Simulation summary

HSE06 run on rhombohedral As1 Ca1 Sc1 Se1 (R3m) finished: theoretical band gap = 0.94 eV
HSE06 run on monoclinic Mn4 O8 Tl1 (Cm) finished: theoretical band gap = 1.84 eV
r²SCAN+rVV10 run on orthorhombic As2 Ge2 Se1 (Cmc21) finished: theoretical band gap = 0.40 eV
HSEsol run on monoclinic Al1 As3 Te6 (Cm) finished: theoretical band gap = 0.69 eV
r²SCAN run on cubic Al4 Cd1 O8 Zn1 (F-43m) finished: theoretical band gap = 3.93 eV
r²SCAN+rVV10 run on ZnAs (Pbca) finished: theoretical band gap = 0.60 eV [measured: band gap = 0.9 eV (diffuse reflectance)]
GW (G₀W₀@r²SCAN) run on rhombohedral Al3 B3 H3 O12 Y1 (R3), start: r²SCAN finished: theoretical band gap = 9.32 eV
HSE06 run on cubic In1 Mg1 Pd1 Sc1 (F-43m) finished: theoretical band gap = 0.00 eV
DD-r²SCANH run on monoclinic Na1 O6 Sc1 Ti2 (P21/m) finished: theoretical band gap = 6.26 eV
HSE06 run on post-titanite CaGe2O5 finished: theoretical band gap = 4.88 eV
HSE06 run on trigonal Ga2 Ni1 S4 (P-3m1) finished: theoretical band gap = 2.09 eV [measured: optical gap = 1.5 eV (trigonal layered, single crystal, reflectance with Kramers-Kronig analysis)]
an optimally tuned hybrid run on tetragonal B1 C2 P1 (I-42d) finished: theoretical band gap = 2.69 eV
HSE06 run on monoclinic Br1 Cl5 Rb2 (P21/m) finished: theoretical band gap = 3.78 eV
HSE06 run on tetragonal Al2 Be1 O6 Si1 (I41/amd) finished: theoretical band gap = 7.80 eV
HSE06 run on monoclinic In4 Se5 (C2) finished: theoretical band gap = 1.04 eV
r²SCAN+U run on tetragonal Cd1 O12 Pb2 W2 Zn3 (I41/acd) finished: theoretical band gap = 1.78 eV
HSE06 run on cubic Na6 Ni3 Si46 (Pm-3) finished: theoretical band gap = 0.00 eV
HSE06 run on CaNiCo2O6 (C2/m) finished: theoretical band gap = 2.74 eV
HSE06 run on triclinic Bi2 Nb3 Ni1 O13 Pb1 Tl1 (P1) finished: theoretical band gap = 2.02 eV
HSE06 run on monoclinic Li2 Nb4 O11 (Cc) finished: theoretical band gap = 4.49 eV
HSE06 run on tetragonal Hg1 In4 Rh2 Zn1 (P42/m) finished: theoretical band gap = 0.00 eV
DD-RSH-CAM with spin-orbit coupling run on Be3AlPSe3 (Pmc21) finished: theoretical band gap = 3.77 eV
r²SCANh run on triclinic Ca2 Cu1 O6 W1 (P-1) finished: theoretical band gap = 2.75 eV
HSE06 run on monoclinic Li8 N12 W6 Zr1 (C2/m) finished: theoretical band gap = 1.21 eV